Benchmark for KB5O7(OH)2 (P21/c)

### Volume
| source | value | notes |
|---|---|---|
| r2SCAN+rVV10 | 10.2 Å³/atom | calculated |
| DFT-r2SCAN | 10.95 Å³/atom | calculated |
| lab | 10.90 Å³/atom | 100 K, diffraction |